First-principles data

H12 Mg1 O9 Te1 (space group R3, #146); GW (G0W0 from HSE06); calculated energy gap 7.2 eV
wurtzite zinc selenide (space group P6_3mc, #186), +3% axial strain in the [11-20] direction; PBEsol; mean atomic volume 23 Å^3/atom; vs experimental value: unstrained ZnSe (P63mc): volume 22.39 Å³/atom (diffraction)